SrLa2ZrO6 [R-3] was studied in DFT (PBEsol), where its calculated band gap equals 3.99 eV. Zn2InPN4 [I-4] was studied in DFT (PBEsol), where its D_calc equals 6.008 g/cm3, its average nearest-neighbor distance equals 1.817 Å, its lattice parameter a equals 4.540 Å, its length of lattice vector c equals 8.918 Å and its average nearest-neighbor distance at the 4-coordinate In site equals 2.119 Å. Within HSE06 hybrid DFT, rhombohedral B3N2As [No. 155] (under biaxial strain of -2.25% in the (0001) plane) is found to have a calculated lowest direct band-gap energy E_dir of 2.384 eV. triclinic CaNbVO6 [No. 1] was studied in Hartree-Fock, where its photon energy at which the absorption coefficient reaches 10 μm⁻¹ equals 12.50 eV, its R at 589 nm equals 6.265 %, its refractive index n (λ = 589 nm) equals 1.668, its imaginary refractive index (589 nm) equals 0.000, its refractive index n (λ = 193 nm) equals 1.740 and its imaginary refractive index (193 nm) equals 0.000. orthorhombic MgTiAu4 [No. 65] was studied in DFT-LDA, where its average volume per atom equals 16.3 Å^3/atom. Within vdW-DF-C09, trigonal ordered Sn0.3125Ge0.625Si0.0625 [No. 156] (remark: doubtful: it includes the strain energy of another functional's geometry) is found to have an E_form of 0.08 eV per atom. Within rSCAN, monoclinic Si2GeC3 [No. 8] (+1.6% biaxial strain in (100), no Poisson relaxation) is found to have a calculated lowest direct band-gap energy E_dir of 2.047 eV. monoclinic Y2Pt6Al [No. 12] was studied in DFT-LDA, where its electronic DOS in a window of about ±0.2 eV centered on the Fermi energy equals 0.439 states/eV per atom. Within r2SCAN+D3(BJ), trigonal ordered Ti0.25Zr0.75SSe [No. 156] (external pressure of 1 GPa) is found to have an average volume per atom of 22.5 Å^3/atom. tetragonal lead zinc tungstate (Pb2ZnWO6) [No. 87] was studied in r2SCAN meta-GGA (remark: doubtful), where its m_h* (harmonic average over directions) equals 0.651 m₀. rhombohedral S [R-3] (-2.25% biaxial strain in the (11-20) plane, other dimensions held) was studied in r2SCAN+D3(BJ), where its median optical excitation energy equals 5.794 eV, its E_strained − E_unstrained equals 3.117 meV atom⁻¹ and its direction-averaged in-plane stress σ_ip (positive for tension) equals -0.880 GPa. monoclinic Ti2NbWC3 [No. 8] (under biaxial strain of +2.4% in the (001) plane) was studied in MVS (remark: doubtful: the average over energy may be far from the value at the Fermi level itself, and can even change the other way), where its electronic DOS in a window of about ±0.2 eV centered on the Fermi energy equals 0.399 states/eV per atom. Within r2SCAN meta-GGA, E-phase TiNiSi (under uniaxial strain of +1% in the [100] direction) is found to have a lattice parameter a of 6.193 Å, a unit-cell edge length b of 3.629 Å, a length of lattice vector c of 6.960 Å, a D_calc of 5.717 g/cm3, an average nearest-neighbor distance of 2.385 Å and a shortest Si–neighbor distance in the first coordination shell of 2.288 Å. In experiments on TiNiSi (Pnma), a = 6.148, b = 3.67, c = 7.017 Å (diffraction, on the paper's own axes). MgHg2Zn3Te6 [Pmm2] (at 2 GPa) was studied in GW (G0W0 from HSE06), where its calculated band gap equals 1.81 eV. Within r2SCAN meta-GGA, post-perovskite magnesium metagermanate (under biaxial strain of -0.5% in the (001) plane) is found to have a m_h* (harmonic average over directions) of 1.680 m₀, an E_strained − E_unstrained of 0.805 meV atom⁻¹ and a direction-averaged in-plane stress σ_ip (positive for tension) of -2.315 GPa. hexagonal WNiP [No. 189] was studied in r2SCAN meta-GGA, where its average volume per atom equals 12.2 Å^3/atom. trigonal Ta4W5 [No. 164] was studied in SCAN, where its electronic DOS in a window of about ±0.2 eV centered on the Fermi energy equals 0.536 states/eV per atom. ScRhGaAl4 [P4/mmm] was studied in DFT (PBEsol), where its min. optical phonon freq. at Γ (imag. as negative) equals 131.4 cm⁻¹. tetragonal YAg5Al2 [No. 139] was studied in PET-OMat-S (machine-learned potential), where its average volume per atom equals 18.8 Å^3/atom. KAlSe2 [I4/mcm] was studied in PET-MAD-S 1.6 (machine-learned potential), where its B_0 equals 28 GPa. Within r2SCAN meta-GGA, rhombohedral ordered Mn3Si1.5Ge0.5 [No. 160] (external pressure of 12 GPa) is found to have an electronic DOS in a window of about ±0.2 eV centered on the Fermi energy of 0.600 states/eV per atom, a spin polarisation near the Fermi level of 6.89 % and a highest spin magnetic moment among all atomic sites of 1.659 μ_B. rhombohedral Fe2CoMn3Ni2 [No. 160] was studied in r2SCAN meta-GGA (remark: doubtful), where its E_form equals 0.10 eV per atom. rhombohedral GaAl2B2Sb5 [No. 160] (external pressure of 2 GPa) was studied in DFT (PBEsol), where its calculated band gap equals 0.00 eV. La2Al2Ge [Cmcm] was studied in DFT (PBEsol), where its electronic DOS in a window of about ±0.2 eV centered on the Fermi energy equals 0.746 states/eV per atom.